Computed values

We ran the study of a defect (r²SCAN, against HSE06's band edges) on Sb on S's site in Mg3HgS4 in P-43m and found that its formation energy of the defect with the Fermi level at mid-gap, under growth conditions that favour it is 3.22 eV.
We ran HSE on BaAg$_2$SnS$_4$ in I222 and found that its calculated min. direct gap is 1.87 eV.
We ran r²SCAN+rVV10 on Ba2SnSb3 in Pm and found that its total magnetic moment per atom is 0.00 μ_B/atom.
We ran r²SCAN on GaTi$_7$N$_8$ in Fm$\bar{3}$m and found that its total magnetic moment per atom is 0.00 μ_B/atom.
When GaV$_2$O$_5$ in P$\bar{1}$ is calculated with r²SCAN+U, the bulk modulus B$_0$ is 210 GPa.
We ran r²SCAN+rVV10 on Tl$_7$AlSb$_8$ in F$\bar{4}$3m and found that its total magnetic moment per atom is 0.00 μ_B/atom.
We ran HSE on monoclinic Cu$_2$GeS$_3$ and found that its calculated min. direct gap is 1.20 eV. Experiment gives it a band gap of 1.65 eV (powder, 295 K, quantum-efficiency edge).
When Sm$_3$InC in Pm$\bar{3}$m is calculated with r²SCAN, the bulk modulus B$_0$ is 74 GPa.
When Fe on In's site in InAl3N4 in Cm is calculated with the study of a defect (r²SCAN, against HSE06's band edges), the formation energy of the defect with the Fermi level at mid-gap, under growth conditions that favour it is -0.08 eV.
When a P interstitial defect (P$_{i}$) in Hf$_3$AlC$_2$ MAX phase is calculated with r²SCAN, the binding energy for single-P insertion is 1.38 eV, the partial atomic volume of a single added P atom is -0.4 Å³ and the change in total cell magnetisation on addition of one phosphorus atom is 0.00 μB.
We ran r²SCAN+rVV10 on a (11$\bar{2}$3) slab of Sc$_2$RuZn$_3$ in R$\bar{3}$m and found that its γ$_{surf}$ is 1.77 J/m^2.
When the (10-1) surface of Ni5O6 in C2/m is calculated with PET-MAD, the MLIP molecular adsorption energy of H$_2$O (MLIP-relaxed structures) is -0.94 eV.
We ran HSE06 with spin-orbit coupling on Rb$_2$PtAs$_2$ in Cmcm and found that its calculated band-gap energy is 1.25 eV.
We ran r²SCAN on interstitial Se in FeCo2B in Pnma (remark: with one B atom pushed out of its site, with the framework broken) and found that its binding energy for single-Se insertion is -3.68 eV.
When AgZn2InTe4 in I-42m is calculated with DD-RSH-CAM with spin-orbit coupling, the calculated difference between the lowest direct and fundamental band gaps (E$_{dir}$ − E$_g$) in DD-RSH-CAM is 0.00 eV.
When SrAs$_2$S$_4$ in P1 is calculated with r²SCAN+rVV10, the volume is 25.5 Å³ per atom.